Calculated properties

Compound	Space group	System	Functional	Remark	Static dielectric constant	lab value
Ba2HgO2Br2	C2/m, no. 12	+2.4% strain along the [001] axis, no transverse cell relaxation	DFT-r2SCAN	-	10.5	-
CsK3H4	I4/mmm, no. 139	-	r²SCAN+D3(BJ)	-	10.2	-
Pb2HfTiO6	R3, no. 146	-	DFT-r2SCAN	-	17.9	-
Bi2O2S	Pnnm, no. 58	under 4 GPa pressure	DFT-r2SCAN	-	180.3	-
KPbSb	P63mc, no. 186	-	DFT-PBEsol	doubtful	16.4	-
AgPN2	I-42d, no. 122	under 16 GPa pressure	DFT-r2SCAN	-	10.0	-
Be2CdZn3Te6	P3m1, no. 156	-	DFT-r2SCAN	-	9.9	-
CaSbO2Cl	P21/m, no. 11	-	DFT-r2SCAN	-	12.4	-
α-ZnP2	P43212	+1% biaxial strain in the (001) plane	DFT-r2SCAN	-	10.0	unstrained ZnP2 (P21/c): static permittivity 10.1 (along b)
AcHgO6I	P312, no. 149	(10-10) biaxial strain, ε∥ = +3%, ε⊥ = 0	DFT-r2SCAN	-	17.8	-
CdIn2S2Se2	C2, no. 5	-	DFT-PBEsol	doubtful	10.6	-
Fr2Na3Br4Cl	C2/m, no. 12	-	DFT-PBEsol	-	6.4	-
Bi2SO6	Ccce, no. 68	-	DFT-r2SCAN	-	65.8	-
MgCdTe2	Pmn21, no. 31	-	DFT-r2SCAN	-	8.7	-
SnO2	Ibam, no. 72	-	r²SCAN+D3(BJ)	-	9.2	SnO2 (P42/mnm): static permittivity 9 (ceramic)
Cu2Al2S3Te	C2, no. 5	biaxially strained by +2.25% in the (100) plane	DFT-PBEsol	doubtful	10.1	-
K2HgSiS4	I-42m, no. 121	-	DFT-PBEsol	-	9.4	-
K2AuCuSe2	C2/m, no. 12	-	DFT-PBEsol	-	9.8	-
GaNbO4	Cmcm, no. 63	-	r²SCAN+D3(BJ)	-	9.9	-
ZnS	P63mc, no. 186	(0001) biaxial strain, ε∥ = +3%, ε⊥ = 0	DFT-r2SCAN	-	9.4	unstrained ZnS (F-43m): static permittivity 8.9 (300 K, oscillator fit to infrared reflectivity)
RbK2NaBr4	P2/m, no. 10	-	DFT-PBEsol	-	7.2	-
InGaAlP3	Pmm2, no. 25	-	DFT-PBEsol	-	12.4	-
RbCaH2F	P4/mmm, no. 123	uniaxial strain ∥ [100]: +1.6%	DFT-PBEsol	-	13.6	-
Bi6WO12	R-3, no. 148	-	DFT-r2SCAN	-	51.0	-